First-principles data

- ordered Hf0.75Zr0.25N in Cmmm, ε_[001] = +0.5%, uniaxial: DFT-PBE a-axis lattice constant 6.423 angstrom, b-axis lattice constant 9.099 angstrom, cell parameter along the c axis 3.233 angstrom, mass per unit volume 12.00 g cm⁻³, mean nearest-neighbor separation 2.259 angstrom, minimum distance from Zr to its nearest neighbors 2.308 angstrom
- Ti2CN in P4/mmm: DFT-PBEsol E_f -1.47 eV/atom
- ordered Sn0.2Si0.8C in Cm: GLLB-SC electron effective mass 0.31 m0
- ordered Co2Ge0.5Si0.5 in Pmn21: DFT-PBEsol net magnetization 0.20 μB per atom
- SC16 AlAs: DFT-PBEsol directional harmonic mean hole mass ⟨1/mh*⟩⁻¹ 0.110 m0, G_VRH 42.34 GPa, VRH-averaged elastic modulus E 106.1 GPa, elastic tensor component C11 124.9 GPa, elastic tensor component C12 45.05 GPa; vs experiment: AlAs (F-43m): shear modulus 42.4 GPa, Young's modulus 116 GPa
- TiMo3 in R-3m: EAM (force field) (remark: without LO-TO splitting) highest phonon wavenumber at q = 0 (without LO–TO splitting) 311 1/cm
- Cr in Im-3m: r2SCAN+rVV10 (remark: doubtful) DOS within ~0.2 eV of EF 0.609 states/eV per atom, average electron speed at the Fermi level 5.740 10⁵ m/s, ħω_p (directional average) 7.267 eV, product of resistivity and electron mean free path, averaged over directions 6.017 10⁻¹⁶ Ω m²
- Ba2TiSnO6 in Pmm2, (010) plane strained biaxially by +0.5%: rigid-ion Morse (force field) (remark: doubtful) E_strain 0.523 meV atom⁻¹, mean biaxial stress (tension positive) 1.238 GPa
- TaP in P-6m2: PET-MAD-S 1.6 (machine-learned potential) V/N 15.7 A^3/atom
- ordered CuGa0.5Al0.5O2 in P-3m1: SevenNet-l3i5 (machine-learned potential) frequency of the lowest Γ-point optical mode (negative values denote imaginary frequencies) 61.01 1/cm
- CdZnS2 in P3m1: DFT-PBEsol elastic tensor component C33 127.8 GPa, elastic tensor component C44 19.97 GPa
- ordered In0.5Al1.5O3 in R3, (11-20) plane strained biaxially by -1.5%: DFT-PBEsol cell parameter along the c axis 13.12 angstrom, mass per unit volume 5.214 g cm⁻³, mean nearest-neighbor separation 1.884 angstrom, minimum distance from O to its nearest neighbors 1.849 angstrom, longest O bond length in the first coordination shell 2.060 angstrom, strain perpendicular to the (11-20) plane 1.027 %
- S in P3221, +1.5% equibiaxial strain in (0001), other strain components zero: PET-OMAD-S+D3(BJ) (machine-learned potential) (remark: without LO-TO splitting) highest phonon wavenumber at q = 0 (without LO–TO splitting) 490 1/cm; vs experiment: unstrained S (orthorhombic (rhombic), Fddd): highest zone-centre phonon 477 cm⁻¹ (100 K, Raman-active Ag internal mode, Raman scattering)
- ordered W0.25Mo0.75S1.5Se0.5 in Cm, (100) plane strained biaxially by +1.5%: r2SCAN+D3(BJ) V/N 19.0 A^3/atom
- Cs3AgS in P63/mmc: DFT (r2SCAN) a-axis lattice constant 8.563 angstrom, cell parameter along the c axis 8.574 angstrom, mass per unit volume 3.286 g cm⁻³, mean nearest-neighbor separation 3.478 angstrom
- Bi2Al4O9 in Pbam: DFT-PBE a-axis lattice constant 7.799 angstrom, b-axis lattice constant 8.242 angstrom, cell parameter along the c axis 5.766 angstrom, mass per unit volume 6.002 g cm⁻³, mean nearest-neighbor separation 1.871 angstrom, minimum distance from Bi to its nearest neighbors 2.176 angstrom; vs experiment: a = 7.722, b = 8.112, c = 5.703 Å (diffraction, on the paper's own axes), density 6220 kg/m³
- WMo4S10 in Cm, +2% biaxial strain in the (100) plane: PET-OMat-S+D3(BJ) (machine-learned potential) V/N 18.0 A^3/atom
- CuAlBr4 in Cmmm: PET-OMAD-S+D3(BJ) (machine-learned potential) frequency of the lowest Γ-point optical mode (negative values denote imaginary frequencies) -45.20 1/cm
- ordered In0.25Ga0.25Al0.5N in P-42m: HSE06@PBE calculated bandgap energy 3.26 eV
- CoNi3Ge4 in Pm, (001) plane strained biaxially by -2.4%: PET-OMat-S (machine-learned potential) V/N 13.3 A^3/atom
- LiCaSb in P4/nmm, (001) plane strained biaxially by +3%: WC V/N 25.2 A^3/atom
- WReSe4 in Pm: PBE+D3(BJ) E_f -0.39 eV/atom
- ordered Cd0.5Hg0.5S in P-4m2: PET-OMat-S (machine-learned potential) G_VRH 17.11 GPa, VRH-averaged elastic modulus E 46.16 GPa, elastic tensor component C11 79.95 GPa, elastic tensor component C12 28.44 GPa, elastic tensor component C13 44.59 GPa, elastic tensor component C33 63.35 GPa
- Hf3NbFe8 in P3m1: PET-OMat-S (machine-learned potential) E_f -0.26 eV/atom
- rutile SnO2 in P42/mnm, (001) plane strained biaxially by +1.5%: rigid-ion Morse (force field) E_strain 6.648 meV atom⁻¹, mean biaxial stress (tension positive) 5.805 GPa
- ordered Sn0.5Si0.5O2 in P2, (010) plane strained biaxially by +2.4%: DFT (r2SCAN) directional harmonic mean hole mass ⟨1/mh*⟩⁻¹ 5.020 m0
- Ti4CN3 in R-3m: DFT (r2SCAN) DOS within ~0.2 eV of EF 0.367 states/eV per atom
- TiNbVN3 in P3m1, +1.6% equibiaxial strain in (11-20), other strain components zero: DFT-PBE calculated bandgap energy 0.00 eV
- BAlSbAs in Pm, Pm site ordering, fraction of unlike pairs = 50%: DFT-PBEsol V/N 20.5 A^3/atom
- CdHgZnSe3 in P3m1: DFT-PBE bulk elastic modulus 47 GPa
- Sn3C in P3m1: vdW-DF V/N 27.2 A^3/atom
- MoO3, two-dimensional crystal, +0.5% in-plane uniaxial strain perpendicular to the shortest lattice vector: HSE03 calculated bandgap energy 2.98 eV